{"formula": "Sb₂Se₂Te", "sg": "R3m", "case": "substitutional zirconium on the antimony site (Zr_Sb) (next to 6 Se), 1 in 14", "xc": "optB88-vdW", "calculated width of the largest electronic gap close to EF [eV]": 0.454, "calculated energy of the lowest unoccupied state relative to the highest occupied state [eV]": 0.000}
{"formula": "RbKZnGe", "sg": "Amm2", "case": "substitutional barium on the potassium site (Ba_K), 1 in 8", "xc": "HSEsol", "calculated width of the largest electronic gap close to EF [eV]": 0.368, "total spin moment per cell [μB]": 1, "largest on-site spin moment [μB]": 0.043}
{"formula": "Sn₃GeSi₈", "sg": "P3m1", "case": "neutral antisite tin on the silicon sublattice (Sn_Si) (site 8 of 8), 48-atom cell", "xc": "HSE06 hybrid DFT", "calculated width of the largest electronic gap close to EF [eV]": 0.388, "calculated energy of the lowest unoccupied state relative to the highest occupied state [eV]": 0.388}
{"formula": "Ba₂CdH₆", "sg": "I4/mmm", "case": "neutral antisite barium on the cadmium sublattice (Ba_Cd), 36-atom cell", "xc": "PBEsol+D3(BJ)", "calculated width of the largest electronic gap close to EF [eV]": 1.223, "calculated energy of the lowest unoccupied state relative to the highest occupied state [eV]": 1.223}
{"formula": "Ba2IrZnO6", "sg": "Fm-3m", "case": "S substituting for O, 16.7% S", "xc": "HSE06 hybrid DFT", "remark": "not the ground state", "calculated width of the largest electronic gap close to EF [eV]": 1.597, "calculated energy of the lowest unoccupied state relative to the highest occupied state [eV]": 1.597, "total spin moment per cell [μB]": 3, "largest on-site spin moment [μB]": 1.189}
{"formula": "monoclinic AlNbO₄", "case": "substitutional gold on the niobium site (Au_Nb), 1 in 6", "xc": "r²SCANh", "calculated width of the largest electronic gap close to EF [eV]": 2.185, "calculated energy of the lowest unoccupied state relative to the highest occupied state [eV]": 2.185}
{"formula": "wakefieldite (YVO₄)", "lab value": "band gap 3.78 eV (optical absorption)", "xc": "M06", "calculated width of the largest electronic gap close to EF [eV]": 5.166, "calculated energy of the lowest unoccupied state relative to the highest occupied state [eV]": 5.166}
{"formula": "Cs₂LiYI₆", "sg": "Fm3̄m", "case": "neutral antisite yttrium on the lithium sublattice (Y_Li), 40-atom cell", "xc": "PBE0", "calculated width of the largest electronic gap close to EF [eV]": 3.472, "total spin moment per cell [μB]": 2, "largest on-site spin moment [μB]": 0.454}
{"formula": "Li2HgBr4", "sg": "I-42m", "case": "neutral Hg-on-Li antisite, 35-atom cell", "xc": "HSE06 hybrid DFT", "calculated width of the largest electronic gap close to EF [eV]": 2.158, "calculated energy of the lowest unoccupied state relative to the highest occupied state [eV]": 0.761, "total spin moment per cell [μB]": 1, "largest on-site spin moment [μB]": 0.355}
{"formula": "α-PbO2-type GeO₂", "sg": "Pbcn", "case": "substitutional cobalt on the germanium site (Co_Ge), 1 in 8", "lab value": "undoped GeO2 (amorphous): optical gap 5.63 eV", "xc": "LAK", "calculated width of the largest electronic gap close to EF [eV]": 1.570, "calculated energy of the lowest unoccupied state relative to the highest occupied state [eV]": 0.591}
{"formula": "perovskite YGaO3", "sg": "Pnma", "case": "Se substituting for O (4-fold site), 1 in 24", "xc": "vdW-DF-cx", "calculated width of the largest electronic gap close to EF [eV]": 2.965, "calculated energy of the lowest unoccupied state relative to the highest occupied state [eV]": 2.965}
{"formula": "La3Si2N3O4", "sg": "I-4m2", "case": "neutral N interstitial, 60-atom cell", "xc": "HSE06 hybrid DFT", "calculated width of the largest electronic gap close to EF [eV]": 1.925, "calculated energy of the lowest unoccupied state relative to the highest occupied state [eV]": 1.925, "total spin moment per cell [μB]": 1, "largest on-site spin moment [μB]": 0.224}
{"formula": "GaAlSb₂", "sg": "I4̄2d", "xc": "HSE12", "calculated width of the largest electronic gap close to EF [eV]": 1.591, "calculated energy of the lowest unoccupied state relative to the highest occupied state [eV]": 1.591}
{"formula": "MoBr3", "sg": "Pmmn", "case": "Se substituting for Br (site 1 of 4), 1 in 24", "xc": "HSE06 hybrid DFT", "calculated width of the largest electronic gap close to EF [eV]": 1.680, "calculated energy of the lowest unoccupied state relative to the highest occupied state [eV]": 1.680, "total spin moment per cell [μB]": 1, "largest on-site spin moment [μB]": 2.287}
{"formula": "LaSF", "sg": "P4/nmm", "case": "substitutional nitrogen on the sulfur site (N_S), 1 in 8", "lab value": "undoped LaSF (P4/nmm): optical gap 2.8 eV (at an unstated temperature)", "xc": "PBEsol0", "calculated width of the largest electronic gap close to EF [eV]": 2.751, "calculated energy of the lowest unoccupied state relative to the highest occupied state [eV]": 2.751, "total spin moment per cell [μB]": 1, "largest on-site spin moment [μB]": 0.867}
{"formula": "Sr₃InRhO₆", "sg": "R3̄c", "case": "substitutional tin on the rhodium site (Sn_Rh), 1 in 4", "xc": "HSE06 hybrid DFT", "calculated width of the largest electronic gap close to EF [eV]": 2.849, "calculated energy of the lowest unoccupied state relative to the highest occupied state [eV]": 0.000}
{"formula": "2H-BaNiO3", "sg": "P63/mmc", "xc": "mBJ", "calculated width of the largest electronic gap close to EF [eV]": 2.683, "calculated energy of the lowest unoccupied state relative to the highest occupied state [eV]": 2.683}
{"formula": "Li2SnF6", "sg": "P42/mnm", "case": "neutral H interstitial, 36-atom cell", "xc": "HSE06 hybrid DFT", "calculated width of the largest electronic gap close to EF [eV]": 5.549, "calculated energy of the lowest unoccupied state relative to the highest occupied state [eV]": 0.000}
{"formula": "HgGaAlS₃Se", "sg": "P1", "case": "neutral gallium vacancy defect (Vac_Ga), 35-atom cell", "xc": "r2SCAN meta-GGA", "calculated width of the largest electronic gap close to EF [eV]": 1.191, "calculated energy of the lowest unoccupied state relative to the highest occupied state [eV]": 0.326}
{"formula": "Mg2SiO4", "sg": "Fd-3m", "lab value": "Mg2SiO4 (forsterite, Pnma): band gap 7.8 eV", "xc": "RS-DDH", "calculated width of the largest electronic gap close to EF [eV]": 8.503, "calculated energy of the lowest unoccupied state relative to the highest occupied state [eV]": 8.503}
{"formula": "Ba₅P₄", "sg": "Cmce", "case": "substitutional silicon on the phosphorus site (Si_P) (next to 1 P), 1 in 16", "xc": "DSH", "remark": "doubtful", "calculated width of the largest electronic gap close to EF [eV]": 0.794}
{"formula": "Cd₂ZnTe₃", "sg": "Cc", "case": "substitutional copper on the cadmium site (Cu_Cd) (site 1 of 2), 1 in 12", "xc": "DFT (PBEsol)", "calculated width of the largest electronic gap close to EF [eV]": 0.755, "calculated energy of the lowest unoccupied state relative to the highest occupied state [eV]": 0.000}
{"formula": "Sc3InGa2N6", "sg": "Pm", "xc": "DFT (PBEsol)", "remark": "doubtful: it relaxed to a cell whose proportions differ from the given one's by over 8%", "calculated width of the largest electronic gap close to EF [eV]": 0.738, "calculated energy of the lowest unoccupied state relative to the highest occupied state [eV]": 0.738}
{"formula": "Y₂Sc₅N₇", "sg": "Immm", "xc": "HSE06 hybrid DFT", "calculated width of the largest electronic gap close to EF [eV]": 0.937, "calculated energy of the lowest unoccupied state relative to the highest occupied state [eV]": 0.937}